First-principles data

When N substituting for S in SrTlSCl (space group R3m) (1 in 7) is calculated with TASK (remark: doubtful: differences from other cells or methods may come from unequal k-meshes, smearings or other settings), the highest spin magnetic moment among all atomic sites is 0.633 μB. We ran DFT (PBEsol) on lithium chromium sulfide (LiCrS₂) (space group #12) and found that its highest spin magnetic moment among all atomic sites is 2.581 μB. When LiCrS2 (P-3m1) is measured, the ordered moment is 2.26 μB (powder, for Cr, neutron diffraction). We ran r2SCAN meta-GGA on indium manganese zirconium selenide (In₂MnZr₂Se₆) (space group #12) and found that its highest spin magnetic moment among all atomic sites is 4.385 μB. We ran HSE12 on ErCrO3 (space group Pnma) and found that its highest spin magnetic moment among all atomic sites is 2.978 μB. When ErCrO3 (Pnma) is measured, the ordered moment is 5.2 μB (orthorhombic perovskite, for Er, neutron diffraction). We ran HSE06 hybrid DFT on zirconium titanium chromium nitride (Zr₂Ti₂CrN₅) (space group #160) and found that its highest spin magnetic moment among all atomic sites is 2.526 μB. We ran r²SCAN+rVV10 on a germanium-for-arsenic substitution (GeAs) in AsOF (space group #9) (1/12 substitution) (remark: doubtful: differences from other cells or methods may come from unequal k-meshes, smearings or other settings) and found that its highest spin magnetic moment among all atomic sites is 0.170 μB. When sodium vanadium fluoride (Na₃VF₆) (space group #14) is calculated with r²SCAN+D3(BJ), the highest spin magnetic moment among all atomic sites is 1.639 μB. We ran BEEF-vdW on YbMnSb2 (space group P4/nmm) (remark: doubtful: the pseudopotential, basis or grid may have caused an error; 4f moments left out) and found that its highest spin magnetic moment among all atomic sites is 3.595 μB. Experimentally, YbMnSb2 (orthorhombic Pnma) has an ordered moment of 3.17 μB (single crystal, for Mn, single-crystal neutron diffraction). We ran HLE17 on perovskite GdScO₃ and found that its highest spin magnetic moment among all atomic sites is 6.650 μB. We ran TASK on rubidium rhenium iodide (Rb₂ReI₆) (space group #225) (remark: not the ground state) and found that its highest spin magnetic moment among all atomic sites is 2.852 μB. When a silicon-for-oxygen substitution (SiO) in NaCl-type BaO (Si doping level: 12.5%) is calculated with r2SCAN meta-GGA (remark: doubtful), the highest spin magnetic moment among all atomic sites is 1.099 μB. When yttrium ruthenium oxide (YRuO₃) (space group #62) is calculated with HSE06 hybrid DFT, the highest spin magnetic moment among all atomic sites is 0.701 μB. Experiment gives YRuO3 (Pnma) an ordered moment of 0.33 μB (for Ru, 1.7 K, neutron powder diffraction). We ran HSE06 hybrid DFT on the (110) surface plane of intermetallic Mn₂FePdNi₂ (space group #99) (5.8 Å thick) and found that its highest spin magnetic moment among all atomic sites is 4.399 μB. We ran r²SCAN+rVV10 on Ba2CoB2O6 (space group C2/m) (remark: not the ground state) and found that its highest spin magnetic moment among all atomic sites is 2.663 μB. When barium titanium iron oxide (Ba₂TiFeO₆) (space group #225) is calculated with DFT (PBEsol) (remark: doubtful: the cells may be in different spin or electronic states, so their differences needn't come from the stated change), the highest spin magnetic moment among all atomic sites is 1.622 μB. When cesium neptunium copper sulfide (CsNpCuS₃) (space group #63) is calculated with HSE06 hybrid DFT, the highest spin magnetic moment among all atomic sites is 2.896 μB. When lithium cobalt oxide (Li₆CoO₄) (space group #137) is calculated with DFT (PBEsol), the highest spin magnetic moment among all atomic sites is 2.326 μB. We ran MGGAC on the (010) surface of CrAl (space group Pnma) (4.1 Å film) (remark: doubtful) and found that its highest spin magnetic moment among all atomic sites is 3.247 μB. When the (110) surface of TaMn4Al3 (space group P4/mmm) (4.2 Å film) is calculated with DFT (PBEsol), the highest spin magnetic moment among all atomic sites is 2.803 μB. We ran HSE06 hybrid DFT on the (100) surface of SrVCoP2 (space group I-4m2) (3.8 Å film) and found that its highest spin magnetic moment among all atomic sites is 1.985 μB. When strontium uranium silver sulfide (Sr₂UAg₂S₅) (space group #12) is calculated with HSE06 hybrid DFT, the highest spin magnetic moment among all atomic sites is 2.062 μB. When a neutral vacant carbon site (VC) in SnSi₁₀C (space group #6) (supercell of 48 atoms) is calculated with SOGGA11-X, the highest spin magnetic moment among all atomic sites is 0.008 μB. When a sulfur-for-fluorine substitution (SF) in barium rhodium fluoride (BaRhF₆) (space group #166) (1/18 substitution) is calculated with r2SCAN meta-GGA, the highest spin magnetic moment among all atomic sites is 0.764 μB. We ran HSE06 hybrid DFT on a copper-for-iron substitution (CuFe) in cubic BaFeO₃ (space group #221) (1/7 substitution) (remark: doubtful: the cells may differ in a second way, such as a distortion that only some of them made, so their differences needn't come from the stated change) and found that its highest spin magnetic moment among all atomic sites is 3.443 μB. When a slab model of the (111) surface of potassium vanadium bromide (K₂VBr₆) (around 12 Å in thickness, indices relative to the ordered structure's axes, outermost K exchanged for Rb) is calculated with HSE06 hybrid DFT, the highest spin magnetic moment among all atomic sites is 1.063 μB. We ran HSE06 hybrid DFT on manganese tin selenide (MnSn₄Se₅) (space group #79) and found that its highest spin magnetic moment among all atomic sites is 4.512 μB. When the (110) surface plane of intermetallic ScZrRuCo (space group #99) (4.5 Å thick) is calculated with HSE06 hybrid DFT (remark: doubtful), the highest spin magnetic moment among all atomic sites is 1.745 μB. When the (010) surface plane of indium manganese zirconium sulfide (In₂MnZr₂S₆) (space group #12) (10.9 Å thick) is calculated with HSE06 hybrid DFT (remark: not the ground state), the highest spin magnetic moment among all atomic sites is 4.444 μB. We ran r2SCAN meta-GGA on Mn substituting for Y in BiY₂O₂ (space group I4/mmm, No. 139) (1 of 10 replaced) (remark: doubtful: differences from other cells or methods may come from unequal k-meshes, smearings or other settings) and found that its highest spin magnetic moment among all atomic sites is 3.291 μB. When triclinic CuWO₄ is calculated with GAM (remark: not the ground state), the highest spin magnetic moment among all atomic sites is 0.573 μB. When CuWO4 (P-1) is measured, the ordered moment is 0.67 μB (triclinic cuproscheelite, for Cu). We ran r2SCAN meta-GGA on a fluorine-for-oxygen substitution (FO) (site 4 of 12) in BaPdI₄O₁₂ (space group #1) (F doping level: 8.33%) (remark: doubtful: the result may have an error that comes from the set-up or the analysis) and found that its highest spin magnetic moment among all atomic sites is 0.157 μB. When neutral hydrogen in an interstitial position (Hᵢ) in intermetallic Ba₅Pd₂Sn (space group #69) (supercell of 32 atoms) is calculated with HSEsol, the highest spin magnetic moment among all atomic sites is 0.022 μB.